Q: What does PBEsol give for Sn3Pb3S4Se2 (P3m1) (uniaxial strain ε = -2% along [11-20])?
A: The average volume per atom is 25.3 A^3/atom.

Q: What does r2SCAN give for V2Ca3O6 (R-3c)?
A: The average volume per atom is 11.8 A^3/atom.

Q: What does SevenNet-l3i5 (machine-learned potential) give for Hf2SnBaO6 (Fm-3m)?
A: The average volume per atom is 14.5 A^3/atom.

Task: estimate the PBEsol result for Al4NAs2Sb (R3m).
Answer: average volume per atom 20.9 A^3/atom

Task: estimate the PET-OMAD-S (machine-learned potential) result for Hf2SrBaO6 (P4/mmm).
Answer: average volume per atom 14.0 A^3/atom

Q: What does PET-OMAD-S (machine-learned potential) give for Bi2O2Te (I4/mmm) (uniaxial strain ε = -0.5% along [110])?
A: The average volume per atom is 19.8 A^3/atom.

Q: What does r2SCAN give for AgMo3 (Pm-3n)?
A: The average volume per atom is 15.8 A^3/atom.

Task: estimate the PBEsol result for NbAgGe2 (P4/nmm).
Answer: average volume per atom 16.4 A^3/atom

Q: What does PET-OMat-S (machine-learned potential) give for In2CaAs2 (P63/mmc)?
A: The average volume per atom is 27.6 A^3/atom.

Q: What does HSE06 give for AlKSe2 (I-42d) (under an applied pressure of 8 GPa)?
A: The average volume per atom is 23.3 A^3/atom.

Task: estimate the LDA result for Cr2B (I4/mcm) (+2% uniaxial strain along [001]).
Answer: average volume per atom 9.0 A^3/atom
Measurements on unstrained Cr2B (I4/mcm) find a volume of 9.67 Å³/atom (diffraction).

Q: What does r2SCAN give for Bi2Tl (P6/mmm)?
A: The average volume per atom is 32.2 A^3/atom.